CuZnO2 (P-6m2) by LDA (remark: doubtful) -> maximum site-projected spin moment 0.000 Bohr magnetons
NiInF4 (No. 60) by PBE+U -> maximum site-projected spin moment 1.820 Bohr magnetons
Co2Zn3O5 (P-1) by r²SCAN -> maximum site-projected spin moment 2.640 Bohr magnetons
ilmenite-type MnGeO3 (R-3), at 15 GPa by GGA-PBEsol -> maximum site-projected spin moment 4.331 Bohr magnetons [measured: MnGeO3 (R-3) at ambient pressure: ordered moment 4.6 μB (for Mn, 4.2 K, time-of-flight neutron powder diffraction)]